- AuAgPt8 (P2/m, #10): LDA (VWN) calculated E_g 0.00 eV
- La2Ir2Cu (Immm): optB88-vdW calculated E_g 0.00 eV
- YB2C2 (I4/mcm), (101) surface, 6.4 Å film: HSE06 calculated E_g 0.00 eV [measured: bulk YB2C2 (P4/mbm): band gap 0 eV (a metal, no gap)]
- (11-20)-oriented NiRh3Ru4 surface (P-6m2, #187), 5.4 Å thick film: r2SCAN+rVV10 calculated E_g 0.00 eV
- ZnNi2Mo, (110)-oriented slab, ca. 7 Å thick, outermost molybdenum exchanged for titanium: HISS calculated E_g 0.00 eV
- (001)-oriented Fe2Ge surface (I4/mmm, #139), 11.6 Å thick film: HSE06 calculated E_g 0.00 eV
- HgAgCuSiS4 (I-4, #82): r2SCANh calculated E_g 1.33 eV
- (110)-oriented TlPS3 surface (Immm, #71), 5.1 Å thick film: HISS calculated E_g 3.47 eV
- Ti9Al3C2N (P-3m1): HSE06 calculated E_g 0.00 eV
- (010)-oriented Y6N5F surface (C2/m, #12), 15.5 Å thick film: HSE06 calculated E_g 0.00 eV
- Bi2Se2Te (Immm), (100) surface, 10.6 Å film: HSE12s calculated E_g 0.75 eV [measured: bulk Bi2Se2Te (alloy, R-3m): band gap 0.25 eV (ARPES at 10-80 K)]
- ZrNa2Se3 (C2/m, #12): r2SCAN calculated E_g 1.67 eV
- Cu4Pd4Mn, (110)-oriented slab, thickness ≈ 11 Å, indices referred to the ordered cell, Zn substituted for the outermost Cu: HSE06 calculated E_g 0.00 eV
- (110)-oriented SnAuAg surface (F-43m, #216), 13.6 Å thick film: PBEsol calculated E_g 0.00 eV
- Hf2WTiC4 (R3m), (11-20) surface, 7.9 Å film: HSE12s calculated E_g 0.00 eV
- HfAgZn (P-62m): PBEsol calculated E_g 0.00 eV
- (10-10)-oriented InRuSc surface (P-62m, #189), 17.5 Å thick film: MS1 calculated E_g 0.00 eV
- (100)-oriented Cu2TlCsCl4 surface (I222, #23), 18.4 Å thick film: r2SCAN+D3(BJ)-ATM calculated E_g 2.81 eV
- (100)-oriented IrBaGe surface (P4/nmm, #129), 4.2 Å thick film: HSE06 calculated E_g 0.00 eV
- (10-10)-oriented ZnV2N surface (P6_3/mmc, #194), 7.4 Å thick film: r2SCAN+rVV10 calculated E_g 0.00 eV
- BaSn3, (0001) film, about 8 Å thick: LDA calculated E_g 0.00 eV
- Mg3Y3LuCo2 (Pm): r2SCAN calculated E_g 0.00 eV
- MgPd3Au3 (P63/m), (10-10) surface, 12.8 Å film: HSE06 calculated E_g 0.00 eV
- (100)-oriented Al2TeSe4 surface (I4/m, #87), 11.2 Å thick film: HSEsol calculated E_g 1.74 eV